Calculated properties

YbNiSi2 (Cmcm)
functional: r²SCAN
V/N: 16.0 Å^3/atom

BaB2Se6 (Cmce)
functional: r²SCAN
V/N: 25.7 Å^3/atom
lab value: volume = 24.85 Å³/atom (diffraction)